Calculated properties

## lanthanum aluminum germanide in P-6m2
RPA@r²SCAN results
remark: doubtful: it includes the strain energy of another functional's geometry
formation energy: -0.8 eV/atom

## ScNbC2 in R-3m, at the lattice parameters of TiNbC2
DFT (r2SCAN) results
intrinsic resistivity at 300 K: 15 μΩ-cm

## CaIn2As2 in R-3m
DFT (PBEsol) results
computed band gap Eg: 0.0 eV

## Cd4HgSeTe4 in R3m
AM05 results
remark: doubtful: it includes the strain energy of another functional's geometry
formation energy: -0.4 eV/atom

## GaAlP2 in P3m1, [11-20] axis strained uniaxially by +3%
DFT (r2SCAN) results
⟨ε⊥⟩: -0.689 %

## AcAgOS in P4/nmm
MS2 results
formation energy: -2.1 eV/atom

## Ti4Fe in I4/m, biaxially strained by +1.6% in the (001) plane
DFT (r2SCAN) results
average DOS within approximately ±0.2 eV of the Fermi level: 1.205 states/eV per atom
elastic strain energy: 6.105 meV/atom
average in-plane stress (σxx + σyy)/2 (tensile > 0): 3.950 GPa

## InGa3N4 in R3m
PBEsol+D3(BJ) results
computed band gap Eg: 0.5 eV
experiment: InGa3N4 (alloy, P63mc): band gap = 2.55 eV (film, 105 nm, 295 K, optical transmission)

## Nb2Pd2LiAg in Amm2
DFT-LDA results
average DOS within approximately ±0.2 eV of the Fermi level: 0.730 states/eV per atom

## Ti2S4Br3Cl in P1
HSE06+D3(BJ) results
formation energy: -1.3 eV/atom

## ZrPbO4 in Cmmm
SevenNet-l3i5 (machine-learned potential) results
B0: 153 GPa

## Ba2ScSbO6 in Fm-3m
DFT (r2SCAN) results
mean clamped-ion dielectric constant: 4.199
long-wavelength index of refraction (isotropic average): 2.049
extraordinary minus ordinary refractive index: 0.000

## Pd3Ga in Pm-3m
MACE-MPA-0 (machine-learned potential) results
frequency of the lowest Γ-point optical mode (negative values denote imaginary frequencies): 95.03 1/cm

## Ti4C2GeAl in P-6m2
DFT-LDA results
average DOS within approximately ±0.2 eV of the Fermi level: 0.391 states/eV per atom

## NbRu2Al in Fm-3m, -1.6% uniaxial strain along [001]
hybrid DFT (HSE06) results
frequency of the lowest Γ-point optical mode (negative values denote imaginary frequencies): 212.9 1/cm

## CdHg2S2Se in Cmc21
GAM results
formation energy: -0.2 eV/atom

## CoPt3Si8 in Pm-3m
DFT (PBEsol) results
cell volume per atom: 15 Å3/atom

## HfMoSi2C4 in P3m1
r²SCAN-L results
formation energy: 0.0 eV/atom

## LuBiO3 in R3c
DFT (r2SCAN) results
formation energy: -2.5 eV/atom

## ScLiSTe in R-3m
DFT-LDA results
formation energy: -1.5 eV/atom

## InAl3P2As2 in Cmm2
hybrid DFT (HSE06) results
cell volume per atom: 23 Å3/atom

## PdNi2Ga in P4/mmm
DFT-LDA results
total magnetic moment per atom: 0.2 μB per atom

## Al3As2Sb in P3m1
DFT (PBEsol) results
cell volume per atom: 25 Å3/atom

## Zr2InN in R3m
DFT (r2SCAN) results
remark: without LO-TO splitting
highest Γ-point phonon frequency: 499 1/cm